Simulation summary

When the tin antimonide(100) surface [I$\bar{4}$m2, #119] (t$_{film}$ = 11.9 Å) is calculated with PBEsol, the E$_{surf}$ is 0.39 J/m^2. We ran PBE on B11 TiCu and found that its cell volume per atom is 14.4 Å³ per atom. In the lab, TiCu (P4/nmm) shows a volume of 14.22 Å³/atom (diffraction). We ran PBEsol on neutral antisite S on the Se sublattice (site 3 of 3) in Cd$_{2}$Zn$_{2}$SSe$_{3}$ [Pm, #6] (32-atom cell, chemical potentials of the pure elements) and found that its E$_{f}$ is -0.10 eV. We ran r²SCAN on the (010) surface of AlH3 [Pnnm] (7.3 Å film) (remark: doubtful: the cells may differ in a second way, such as a distortion that only some of them made, so their differences needn't come from the stated change) and found that its electron affinity is 4.12 eV. We ran PET-OMat-S (machine-learned potential) on the CdHgSSe(11$\bar{2}$0) surface [R3m, #160] (t$_{film}$ = 6.5 Å) and found that its E$_{surf}$ is 0.24 J/m^2. We ran r²SCAN on a neutral vacant W site in W$_{2}$MoSi$_{6}$ [C222, #21] (36-atom cell, chemical potentials of the pure elements) and found that its E$_{f}$ is 2.48 eV. When a substitutional Cd impurity at the Cu site (site 1 of 2) in famatinite-type Cu$_{3}$SbSe$_{4}$ (with 8.33% cadmium) is calculated with PBEsol (remark: doubtful: the average over energy may be far from the value at the Fermi level itself, and can even change the other way), the electronic density of states near the Fermi level (within about 0.4 eV) is 0.416 states/eV per atom. We ran LDA on the tetragonal lanthanum dicarbide(001) surface (t$_{film}$ = 9.8 Å) (remark: doubtful: it includes the strain energy of another functional's geometry) and found that its E$_{surf}$ is 1.09 J/m^2. We ran PBEsol on a substitutional Sr impurity at the Ba site (10-fold site) in Ba$_{7}$Ga$_{4}$As$_{9}$ [Pmmn, #59] (1 of 14 replaced) and found that its cell length a is 10.11 Å, its b-axis length is 16.86 Å, its c is 6.694 Å, its avg. dopant–NN distance (10 neighbors) is 3.220 Å and its ΔV$_{atom}$/V$_{atom}$ is -0.735 %. When the SrCu$_{2}$O$_{3}$(100) surface [Cmmm, #65] (t$_{film}$ = 6.0 Å) is calculated with PBE, the average distance from each atom to its closest neighbor is 2.029 Å, the film thickness (nucleus to nucleus) is 4.099 Å and the separation of the closest pair of atoms is 1.881 Å. We ran LDA on the (110) surface of diamond cubic Si [Fd-3m] (9.6 Å film, hydrogen-capped) and found that its electron affinity is 3.86 eV. We ran r2SCAN+rVV10 on MgSn$_{2}$Ge$_{3}$O$_{6}$ [Pmm2, #25] and found that its cell volume per atom is 15.3 Å³ per atom. When a substitutional In impurity at the Sn site (site 1 of 2) in MgCdSn$_{2}$O$_{6}$ [R3, #146] (1 of 8 replaced) is calculated with PW91, the net magnetic moment of the simulation cell (spin only) is 1 μ_B and the maximum spin magnetic moment on a single atom is 0.104 μ_B. When a (110) thin film of indium nitride (≈11 Å thick, In → Al substitution at the outermost In sites) is calculated with PBEsol, the average distance from each atom to its closest neighbor is 2.008 Å, the thickness excluding van der Waals radii is 8.197 Å and the first-neighbor distance from a substitutional site to the film's host atoms is 1.868 Å. We ran PBE on the (11-20) surface of InGaSb2 [P3m1] (9.1 Å film) and found that its ionization potential (IP) is 4.76 eV. When Ge8S4TeSe3 [Cm] is calculated with rev-vdW-DF2, the heat of formation is -0.28 eV per atom. When a neutral vacant N site (site 2 of 6) in Ga$_{5}$InN$_{6}$ [P3m1, #156] (calculated in a cell of 48 atoms) is calculated with r²SCAN, the mean outward relaxation of the nearest neighbours around the defect is -0.057 Å and the maximum atomic displacement in the host lattice is 0.223 Å. When neutral antisite Ga on the In sublattice in InGa$_{3}$Se$_{3}$S [P3m1, #156] (calculated in a cell of 32 atoms) is calculated with PBE+D3(BJ), the mean outward relaxation of the nearest neighbours around the defect is -0.139 Å and the maximum atomic displacement in the host lattice is 0.204 Å. We ran PBE on the Pb$_{3}$SeTe$_{2}$(10$\bar{1}$0) surface [P$\bar{3}$m1, #164] (t$_{film}$ = 11.8 Å) and found that its ionization potential (IP) is 4.58 eV. We ran PBE on the CoCu$_{3}$(110) surface [Fm$\bar{3}$m, #225] (t$_{film}$ = 8.1 Å) and found that its average distance from each atom to its closest neighbor is 2.466 Å, its film thickness (nucleus to nucleus) is 6.369 Å and its separation of the closest pair of atoms is 2.456 Å. We ran r²SCAN on the half-Heusler hafnium nickel tin(110) surface (t$_{film}$ = 4.3 Å) and found that its electron affinity is 3.78 eV. We ran SevenNet-l3i5 (machine-learned potential) on MoNi [P4/mmm] and found that its heat of formation is -0.02 eV per atom. When a two-dimensional structure of BiSbS$_{3}$ is calculated with HSE06@PBE, the calculated energy gap is 1.19 eV. We ran PBE on the barium disulfide(100) surface [Cmmm, #65] (t$_{film}$ = 4.3 Å) and found that its average distance from each atom to its closest neighbor is 2.411 Å, its film thickness (nucleus to nucleus) is 2.028 Å and its separation of the closest pair of atoms is 2.149 Å. When Al$_{4}$AsPSb$_{2}$ [Pm, #6] is calculated with HSE03 (remark: doubtful: it includes the strain energy of another functional's geometry), the energy of mixing ΔE$_{mix}$ (reference states: Al$_{2}$AsSb and Al$_{2}$PSb, both in space group R3m) is 1.447 meV/atom. We ran HSE06@PBE on the (11-20) surface of CaHfO2F2 [R3m] (7.4 Å film) and found that its calculated E$_{g}$^dir is 5.766 eV. When NbMoN$_{2}$ [Pmm2, #25] is calculated with PW91, the electronic density of states near the Fermi level (within about 0.4 eV) is 0.395 states/eV per atom. We ran HSE06@PBE on a two-dimensional structure of InGaSeTe [Cm, #8] (2L) (remark: doubtful) and found that its ionization potential (IP) is 5.47 eV. When a two-dimensional structure of HfTiSe$_{4}$ [C2/m, #12] (layer count 1) is calculated with LDA (remark: doubtful), the electronic density of states near the Fermi level (within about 0.2 eV) is 0.188 states/eV per atom. When the (100) surface of PdNiGe2 [Pmn21] (3.6 Å film) is calculated with RPBE (remark: doubtful: it includes the strain energy of another functional's geometry), the E$_{surf}$ is 0.81 J/m^2. When MgZnO$_{2}$ [P$\bar{6}$m2, #187] is calculated with rigid-ion Morse (force field), the cell volume per atom is 11.0 Å³ per atom. When N substituting for C in Nb2CP [P63/mmc] (1 in 8) is calculated with r²SCAN, the cell length a is 3.303 Å, the c is 11.53 Å, the avg. dopant–NN distance (6 neighbors) is 2.226 Å and the ΔV$_{atom}$/V$_{atom}$ is -0.199 %.